{"compound": "ordered AlP0.25As0.5Sb0.25", "space_group": "Pm", "system": "ε_biax = -1.5% in the (010) plane", "method": "PET-OMAD-S (machine-learned potential)", "E_strain [meV per atom]": 4.230, "average in-plane normal stress (+ tensile, − compressive) [GPa]": -1.888}
{"compound": "ordered Mg0.25Zn0.75O", "space_group": "P3m1", "system": "ε_biax = -1.2% in the (11-20) plane", "method": "MACE-MPA-0 (machine-learned potential)", "atomic volume [Å³ per atom]": 12.2}
{"compound": "hcp Mg", "space_group": "P63/mmc", "system": "uniaxial [11-20] strain of +1.5%", "method": "EAM (force field)", "remark": "without LO-TO splitting", "top zone-centre optical mode [cm⁻¹]": 322, "measured": "unstrained Mg (hcp, P63/mmc): highest zone-centre phonon = 7.23 THz (290 K, Γ3+ mode, from force-constant fit to measured phonon data)"}
{"compound": "PdCoFe2", "space_group": "P4/mmm", "method": "DFT-PBEsol", "net spin moment [μB/atom]": 1.89}
{"compound": "Fe3Co2Pt7", "space_group": "P-4m2", "method": "MACE-MPA-0 (machine-learned potential)", "formation energy from the elements [eV per atom]": -0.19}
{"compound": "SnZrS2Se2", "space_group": "P3m1", "system": "uniaxial [1-100] strain of +2%", "method": "HSE06@PBE", "calculated energy gap [eV]": 1.27}
{"compound": "MgGeN2", "space_group": "R-3m", "system": "+1.6% uniaxial strain along [0001], other dimensions held", "method": "GLLB-SC", "calculated energy gap [eV]": 3.91, "measured": "MgGeN2 (Pna21): band gap = 4.28 eV (film, optical transmittance)"}
{"compound": "AlInCu", "space_group": "F-43m", "method": "DFT-PBE", "calculated density [g/cc]": 6.022, "average nearest-neighbor distance ⟨dNN⟩ [angstrom]": 2.639, "a [angstrom]": 6.096, "average nearest-neighbor distance at the 8-coordinate Cu site [angstrom]": 2.639}
{"compound": "TiSiO4", "space_group": "Cmmm", "method": "AM05", "formation energy from the elements [eV per atom]": -2.86}
{"compound": "NiMo2TiSi4", "space_group": "Pm", "method": "rev-vdW-DF2", "electronic DOS in a window of about ±0.2 eV centered on the Fermi energy [states/eV per atom]": 0.500}
{"compound": "ordered Ge0.25Si0.75", "space_group": "P-4m2", "system": "ε_biax = -1.5% in the (100) plane", "method": "B3LYP", "calculated direct band gap [eV]": 1.762}
{"compound": "Bi2Mg2Ca", "space_group": "P-3m1", "method": "DFT-PBE", "bulk modulus [GPa]": 35, "measured": "bulk modulus = 37 GPa (synchrotron XRD in a diamond anvil cell)"}
{"compound": "ordered Cs0.5Li0.5Cl0.5Br0.5", "space_group": "R3m", "system": "P = 1 GPa", "method": "DFT-PBE", "a [angstrom]": 4.224, "unit-cell edge length c [angstrom]": 22.82, "calculated density [g/cc]": 3.606, "average nearest-neighbor distance ⟨dNN⟩ [angstrom]": 2.942, "d_min(Br–first shell) [angstrom]": 2.810, "longest center-to-vertex distance in the Br coordination polyhedron [angstrom]": 2.810}
{"compound": "RuSrO3", "space_group": "I4/mcm", "system": "uniaxial [001] strain of +3%", "method": "DFT (LDA)", "net spin moment [μB/atom]": 0.28, "measured": "unstrained RuSrO3 (Pnma): saturation moment per atom = 0.32 μB"}
{"compound": "rhombohedral Sb", "space_group": "R-3m", "system": "+2.4% uniaxial strain along [0001], other dimensions held", "method": "DFT-PBEsol", "remark": "doubtful: the k-mesh, or the interpolation on it, may be too coarse", "electronic DOS in a window of about ±0.2 eV centered on the Fermi energy [states/eV per atom]": 0.074}
{"compound": "TiSi3O8", "space_group": "P-3m1", "system": "P3m1 order with 20% unlike pairs", "method": "DFT-PBE", "remark": "doubtful: it includes the strain energy of another functional's geometry", "formation energy from the elements [eV per atom]": -2.75}
{"compound": "NbZrHf2O8", "space_group": "Pmm2", "system": "ε = +1.5% along [100], all other strain components zero", "method": "SevenNet-l3i5 (machine-learned potential)", "E_strain [meV per atom]": 2.564, "uniaxial stress (+ tensile, − compressive) [GPa]": 4.755}
{"compound": "VMn3Na2O8", "space_group": "R-3m", "system": "P = 2 GPa", "method": "DFT-PBEsol", "calculated energy gap [eV]": 0.00}
{"compound": "Hf3Ti2CrN6", "space_group": "Pm", "method": "DFT (LDA)", "electronic DOS in a window of about ±0.4 eV centered on the Fermi energy [states/eV per atom]": 0.414, "spin polarization P close to the Fermi level [%]": 1.01, "max. atomic spin moment ms [μ_B]": 1.636}
{"compound": "Cs4Au6S5", "space_group": "P31m", "system": "+4.5% biaxial strain in the (0001) plane, other dimensions held", "method": "AM05", "calculated direct band gap [eV]": 2.400}
{"compound": "ordered Si0.5Sn0.5", "space_group": "F-43m", "method": "GFN1-xTB (tight binding)", "ΔE relative to R3m [meV per atom]": 92.12}
{"compound": "ZrZnH6", "space_group": "R-3m", "system": "P = 20 GPa", "method": "r²SCAN+rVV10", "remark": "doubtful", "electronic DOS in a window of about ±0.2 eV centered on the Fermi energy [states/eV per atom]": 0.029}
{"compound": "HfCs2Br3I3", "space_group": "R3m", "method": "WC", "atomic volume [Å³ per atom]": 38.7}
{"compound": "Al3NiPt", "space_group": "P3m1", "system": "P = 12 GPa", "method": "TPSS", "calculated energy gap [eV]": 0.00}